Simulation summary

With SevenNet-0 (machine-learned potential), we obtain for the barium zirconium tin oxide Ba2ZrSnO6 in P4/mmm a shear modulus (VRH average) of 84.94 GPa, an aggregate Young's modulus Y (VRH) of 213.5 GPa, a stiffness matrix element C11 of 259.5 GPa, a stiffness matrix element C12 of 96.33 GPa, a stiffness matrix element C13 of 85.56 GPa and a stiffness matrix element C33 of 261.8 GPa.

With PET-MAD-S 1.6 (machine-learned potential), we obtain for the tin phosphide Sn3P4 in P63/m a shear modulus (VRH average) of 18.20 GPa, an aggregate Young's modulus Y (VRH) of 48.43 GPa, a stiffness matrix element C11 of 72.24 GPa, a stiffness matrix element C12 of 38.80 GPa, a stiffness matrix element C13 of 29.97 GPa and a stiffness matrix element C33 of 86.29 GPa.

With PET-OMAD-S (machine-learned potential), we obtain for 2H-CuGaO2 in P63/mmc a shear modulus (VRH average) of 55.49 GPa, an aggregate Young's modulus Y (VRH) of 149.4 GPa, a stiffness matrix element C11 of 234.6 GPa, a stiffness matrix element C12 of 87.87 GPa, a stiffness matrix element C13 of 102.4 GPa and a stiffness matrix element C33 of 487.0 GPa.

With SevenNet-0 (machine-learned potential), we obtain for Cd4S2TeSe in P1 a shear modulus (VRH average) of 11.66 GPa, an aggregate Young's modulus Y (VRH) of 32.01 GPa, a highest zone-center phonon frequency of the computed cell of 241.4 cm-1, an energy per atom referenced to the Pm-ordered phase with 46% unlike pairs of 3.922 meV per atom, a Poisson's ratio (Voigt–Reuss–Hill average) of 0.372 and a longitudinal wave speed c_L in a polycrystal of 3.361 km s⁻¹.

Calculations on Ga3Al2N2As3 in R3m with MACE-MPA-0 (machine-learned potential) yield a shear modulus (VRH average) of 29.73 GPa, an aggregate Young's modulus Y (VRH) of 79.85 GPa, a stiffness matrix element C11 of 110.0 GPa, a stiffness matrix element C12 of 60.10 GPa, a stiffness matrix element C13 of 64.13 GPa and a stiffness matrix element C33 of 187.8 GPa.

With MACE-MPA-0 (machine-learned potential), we obtain for the Sc-Hf-Nb compound ScHf2Nb in Pmm2 a shear modulus (VRH average) of 36.67 GPa, an aggregate Young's modulus Y (VRH) of 99.19 GPa, a Poisson's ratio (Voigt–Reuss–Hill average) of 0.352, a longitudinal wave speed c_L in a polycrystal of 4.090 km s⁻¹, a transverse wave speed c_T in a polycrystalline solid of 1.953 km s⁻¹ and a Debye temperature derived from elastic moduli of 235.7 K.

Calculations on the scandium bismuth oxide Sc3BiO6 in R3 with MACE-MPA-0 (machine-learned potential) yield a shear modulus (VRH average) of 64.00 GPa, an aggregate Young's modulus Y (VRH) of 167.5 GPa, a stiffness matrix element C11 of 248.6 GPa, a stiffness matrix element C12 of 124.3 GPa, a stiffness matrix element C13 of 92.12 GPa and a stiffness matrix element C33 of 208.1 GPa.

With SevenNet-l3i5 (machine-learned potential), we obtain for the magnesium mercury fluoride MgHgF4 in Cmmm a shear modulus (VRH average) of 17.07 GPa and an aggregate Young's modulus Y (VRH) of 47.56 GPa.

Calculations on the Pd-Au-Ag compound Pd2AuAg in Pmm2 with EAM (force field) yield a shear modulus (VRH average) of 39.51 GPa, an aggregate Young's modulus Y (VRH) of 109.7 GPa, a Poisson's ratio (Voigt–Reuss–Hill average) of 0.388, a longitudinal wave speed c_L in a polycrystal of 3.983 km s⁻¹, a transverse wave speed c_T in a polycrystalline solid of 1.704 km s⁻¹ and a Debye temperature derived from elastic moduli of 228.5 K.

Calculations on Al3 As2 P1 in I-4m2 with GFN1-xTB (tight binding) yield a shear modulus (VRH average) of 31.24 GPa, an aggregate Young's modulus Y (VRH) of 81.30 GPa, a stiffness matrix element C11 of 118.0 GPa, a stiffness matrix element C12 of 32.11 GPa, a stiffness matrix element C13 of 54.63 GPa and a stiffness matrix element C33 of 95.24 GPa.

Calculations on the Al-Mn-Ag compound Al2MnAg in P4/mmm with PET-OMat-S (machine-learned potential) yield a shear modulus (VRH average) of 57.74 GPa, an aggregate Young's modulus Y (VRH) of 147.3 GPa, a stiffness matrix element C11 of 238.2 GPa, a stiffness matrix element C12 of 58.18 GPa, a stiffness matrix element C13 of 70.09 GPa and a stiffness matrix element C33 of 138.8 GPa.

Calculations on Sb4 Se1 Te5 in C2/m with PBE+D3(BJ) yield a shear modulus (VRH average) of 25.16 GPa, an aggregate Young's modulus Y (VRH) of 62.24 GPa, a Poisson's ratio (Voigt–Reuss–Hill average) of 0.237, a longitudinal wave speed c_L in a polycrystal of 3.341 km s⁻¹, a transverse wave speed c_T in a polycrystalline solid of 1.962 km s⁻¹ and a Debye temperature derived from elastic moduli of 207.1 K.

Calculations on the hafnium tungsten nitride HfW5N6 in P-31m with MACE-MPA-0 (machine-learned potential) yield a shear modulus (VRH average) of 185.0 GPa, an aggregate Young's modulus Y (VRH) of 486.6 GPa, a stiffness matrix element C11 of 645.9 GPa, a stiffness matrix element C12 of 364.8 GPa, a stiffness matrix element C13 of 262.0 GPa and a stiffness matrix element C33 of 883.1 GPa.

Calculations on the Al-W compound AlW2 in Fmmm with EAM (force field) (remark: doubtful: it relaxed to a cell whose proportions differ from the given one's by over 8%) yield a shear modulus (VRH average) of 65.69 GPa, an aggregate Young's modulus Y (VRH) of 171.8 GPa, a Poisson's ratio (Voigt–Reuss–Hill average) of 0.308, a longitudinal wave speed c_L in a polycrystal of 4.255 km s⁻¹, a transverse wave speed c_T in a polycrystalline solid of 2.242 km s⁻¹ and a Debye temperature derived from elastic moduli of 291.9 K.

Calculations on zinc indium sulfide in Aem2 with PET-OMat-S (machine-learned potential) yield a shear modulus (VRH average) of 18.68 GPa, an aggregate Young's modulus Y (VRH) of 47.09 GPa, a highest zone-center phonon frequency of the computed cell of 322.2 cm-1, a relative energy E_rel (reference: I-4 ordering) of 10.63 meV per atom, a Poisson's ratio (Voigt–Reuss–Hill average) of 0.260 and a longitudinal wave speed c_L in a polycrystal of 3.786 km s⁻¹.

Calculations on zinc-blende CdSe in F-43m with PET-OMat-S+D3(BJ) (machine-learned potential) yield a shear modulus (VRH average) of 14.43 GPa, an aggregate Young's modulus Y (VRH) of 39.48 GPa, a stiffness matrix element C11 of 60.53 GPa, a stiffness matrix element C12 of 44.40 GPa, a stiffness matrix element C44 of 21.29 GPa and a Poisson's ratio (Voigt–Reuss–Hill average) of 0.368. Measurements on CdSe (F-43m) find a Young's modulus of 53 GPa (film, on GaSb (211)B substrate, nanoindentation). Measurements on CdSe (P63mc) find a shear modulus of 15.3 GPa and a Poisson's ratio of 0.38 (polycrystal, 295 K, from pulse-echo speeds of sound).

With MACE-MPA-0 (machine-learned potential), we obtain for the cobalt vanadium oxide CoVO4 in Cmmm a shear modulus (VRH average) of 62.60 GPa, an aggregate Young's modulus Y (VRH) of 157.9 GPa, a Poisson's ratio (Voigt–Reuss–Hill average) of 0.261, a longitudinal wave speed c_L in a polycrystal of 6.434 km s⁻¹, a transverse wave speed c_T in a polycrystalline solid of 3.659 km s⁻¹ and a Debye temperature derived from elastic moduli of 556.7 K.

With GFN1-xTB (tight binding), we obtain for PtCo3Si4 in Pm a shear modulus (VRH average) of 67.13 GPa, an aggregate Young's modulus Y (VRH) of 177.4 GPa, a Poisson's ratio (Voigt–Reuss–Hill average) of 0.322, a longitudinal wave speed c_L in a polycrystal of 5.822 km s⁻¹, a transverse wave speed c_T in a polycrystalline solid of 2.985 km s⁻¹ and a Debye temperature derived from elastic moduli of 419.7 K.

Calculations on the indium gallium antimonide In2GaSb3 in I-4m2 with PET-MAD-S 1.6 (machine-learned potential) yield a shear modulus (VRH average) of 24.01 GPa, an aggregate Young's modulus Y (VRH) of 60.93 GPa, a stiffness matrix element C11 of 80.06 GPa, a stiffness matrix element C12 of 17.92 GPa, a stiffness matrix element C13 of 33.46 GPa and a stiffness matrix element C33 of 65.26 GPa.

Calculations on β-mercury in I4/mmm with PET-MAD-S 1.6 (machine-learned potential) (remark: doubtful: it relaxed to a cell whose proportions differ from the given one's by over 8%) yield a shear modulus (VRH average) of 2.57 GPa, an aggregate Young's modulus Y (VRH) of 7.40 GPa, a stiffness matrix element C11 of 22.04 GPa, a stiffness matrix element C12 of 19.72 GPa, a stiffness matrix element C13 of 19.59 GPa and a stiffness matrix element C33 of 22.15 GPa. As measured, Hg (solid, R-3m) has a Young's modulus of 27.4 GPa (83 K).

Calculations on titanium orthosilicate in F-43m with GGA-PBE yield a shear modulus (VRH average) of 25.74 GPa, an aggregate Young's modulus Y (VRH) of 71.68 GPa, a Poisson's ratio (Voigt–Reuss–Hill average) of 0.393, a longitudinal wave speed c_L in a polycrystal of 8.869 km s⁻¹ and a transverse wave speed c_T in a polycrystalline solid of 3.731 km s⁻¹.

With PET-OMAD-S (machine-learned potential), we obtain for the gallium aluminum arsenide Ga5AlAs6 in Cm a shear modulus (VRH average) of 35.77 GPa, an aggregate Young's modulus Y (VRH) of 90.95 GPa, a Poisson's ratio (Voigt–Reuss–Hill average) of 0.271, an estimated Vickers hardness (empirical correlation) of 5.401 GPa, a longitudinal wave speed c_L in a polycrystal of 4.767 km s⁻¹ and a transverse wave speed c_T in a polycrystalline solid of 2.670 km s⁻¹.

With GFN1-xTB (tight binding), we obtain for S1 Se3 W1 Zr1 in P3m1 (remark: doubtful: it relaxed to a cell whose proportions differ from the given one's by over 8%) a shear modulus (VRH average) of 21.02 GPa, an aggregate Young's modulus Y (VRH) of 55.49 GPa, a stiffness matrix element C11 of 130.5 GPa, a stiffness matrix element C12 of 46.66 GPa and a stiffness matrix element C13 of 16.22 GPa.

Calculations on the copper nickel iron sulfide CuNi4FeS8 in F-43m with MACE-MPA-0 (machine-learned potential) yield a shear modulus (VRH average) of 47.81 GPa, an aggregate Young's modulus Y (VRH) of 125.2 GPa, a stiffness matrix element C11 of 179.4 GPa, a stiffness matrix element C12 of 74.67 GPa, a stiffness matrix element C44 of 44.99 GPa and a Poisson's ratio (Voigt–Reuss–Hill average) of 0.310.

Calculations on C1 N2 Nb1 Zr2 in Immm with PET-MAD-S 1.6 (machine-learned potential) yield a shear modulus (VRH average) of 142.5 GPa and an aggregate Young's modulus Y (VRH) of 351.9 GPa.

With LDA, we obtain for trigonal tellurium in P3121 a shear modulus (VRH average) of 25.04 GPa, an aggregate Young's modulus Y (VRH) of 62.07 GPa, a stiffness matrix element C11 of 59.33 GPa, a stiffness matrix element C12 of 15.01 GPa, a stiffness matrix element C13 of 35.56 GPa and a stiffness matrix element C33 of 89.11 GPa. In the lab, it shows a shear modulus of 15.7 GPa (A8), a Young's modulus of 39 GPa, a C11 of 33 GPa (single crystal), a C12 of 9.1 GPa (single crystal), a C13 of 25 GPa (trigonal, single crystal) and a C33 of 70.8 GPa (trigonal, single crystal, 298 K).

Calculations on the indium aluminum antimonide InAl2Sb3 in P3m1 with GGA-PBE yield a shear modulus (VRH average) of 25.42 GPa, an aggregate Young's modulus Y (VRH) of 64.18 GPa, a stiffness matrix element C11 of 83.10 GPa, a stiffness matrix element C12 of 28.17 GPa and a stiffness matrix element C13 of 23.28 GPa.

Calculations on As2 In3 P1 in P3m1 with PET-OMat-S (machine-learned potential) yield a shear modulus (VRH average) of 27.68 GPa, an aggregate Young's modulus Y (VRH) of 70.36 GPa, a stiffness matrix element C11 of 93.72 GPa, a stiffness matrix element C12 of 32.41 GPa, a stiffness matrix element C13 of 26.98 GPa and a stiffness matrix element C33 of 101.1 GPa.

Calculations on the tin silicide SnSi7 in P-43m (at the lattice parameters of Si7Ge) with LDA yield a shear modulus (VRH average) of 58.25 GPa, an aggregate Young's modulus Y (VRH) of 148.7 GPa, a stiffness matrix element C11 of 169.0 GPa, a stiffness matrix element C12 of 81.83 GPa, a stiffness matrix element C44 of 70.73 GPa and a Poisson's ratio (Voigt–Reuss–Hill average) of 0.277.

Calculations on L12 ScPt3 with MACE-MPA-0 (machine-learned potential) yield a shear modulus (VRH average) of 83.45 GPa, an aggregate Young's modulus Y (VRH) of 218.8 GPa, a stiffness matrix element C11 of 271.4 GPa, a stiffness matrix element C12 of 153.8 GPa, a stiffness matrix element C44 of 105.6 GPa and a Poisson's ratio (Voigt–Reuss–Hill average) of 0.311.

Calculations on the cadmium zinc telluride CdZn3Te4 in P3m1 with Stillinger-Weber (force field) yield a shear modulus (VRH average) of 20.52 GPa, an aggregate Young's modulus Y (VRH) of 54.16 GPa, a stiffness matrix element C11 of 83.60 GPa, a stiffness matrix element C12 of 38.30 GPa, a stiffness matrix element C13 of 32.90 GPa and a stiffness matrix element C33 of 76.69 GPa.

With SevenNet-0+D3(BJ) (machine-learned potential), we obtain for Hf1 S7 Se1 Sn3 in P3m1 a shear modulus (VRH average) of 18.55 GPa, an aggregate Young's modulus Y (VRH) of 46.77 GPa, a stiffness matrix element C11 of 112.3 GPa, a stiffness matrix element C12 of 38.01 GPa, a stiffness matrix element C13 of 12.94 GPa and a stiffness matrix element C33 of 25.32 GPa.